Simulation summary

Task: estimate the PBE+U result for SrGdMn<sub>2</sub>O<sub>6</sub> [#65].
Answer: largest spin moment on one atom 6.860 μB

Q: What does MACE-MPA-0 (machine-learned potential) give for HfGe2SiO8 [Pm]?
A: The volume is 10.0 Å³ per atom.

Q: What does DFT (PBEsol) give for MoP [#194] (+3% biaxial strain in the (0001) plane)?
A: The volume is 14.7 Å³ per atom.
In experiments on unstrained MoP (P-6m2), the volume is 14.35 Å³/atom (diffraction).

Q: What does DFT (PBEsol) give for K<sub>4</sub>CdP<sub>2</sub> [#166] (remark: without LO-TO splitting)?
A: The highest zone-center phonon is 344 cm⁻¹.
When it is measured, the highest zone-centre phonon is 355 cm⁻¹ (powder, far-infrared absorption).